Simulation summary

According to r2SCAN+D3(BJ), SrB6 (Pm-3m) has a longitudinal wave velocity of the polycrystalline aggregate of 9.574 km/s, a S-wave velocity of the polycrystalline material of 5.928 km/s and a Debye temperature derived from elastic moduli of 891.6 K. In the lab, it shows a Debye temperature of 889 K. At the EAM (force field) level, Ti3Cu (Pm-3m, #221) shows an average volume per atom of 16.4 Å³/atom. Experimentally, Ti3Cu (P4/mmm) has a volume of 15.53 Å³/atom (diffraction). According to LAK, Tl2Ni3Se4 (Fmmm) (+1.2% shear strain between [010] and [100]) has a computed bandgap of 0.42 eV. According to DFT (PBEsol), MnFeCo2Pd6 (P21/m, #11) has a mass per unit volume of 10.65 g cm⁻³, a mean nearest-neighbour distance of 2.589 Å, a unit cell dimension a of 8.389 Å, a lattice parameter b of 3.787 Å, a cell length c of 8.515 Å and a conventional-cell β of 91.05 °. At the r2SCAN meta-GGA level, InAl3AsPSb2 (I212121, #24) shows a mass per unit volume of 4.229 g cm⁻³, a mean nearest-neighbour distance of 2.538 Å, a unit cell dimension a of 5.981 Å, a lattice parameter b of 5.981 Å, a cell length c of 23.93 Å and an average distance from the Al site to its 4 nearest neighbors of 2.587 Å. According to r2SCAN meta-GGA, NbWCo3 (Cc, #9) has a computed bandgap of 0.00 eV. According to HSE06 hybrid DFT, Bi3NbO7 (C2221) has a computed minimum vertical band gap of 3.180 eV. According to PBEsol+DMFT, TiWCSi (R3m, #160) has a long-time d-shell moment in the paramagnet (maximum over sites) of 0.117 μ_B, a max. d-shell μ_inst of 1.569 μ_B and a quasi-particle mass in units of the bare band mass of 1.066.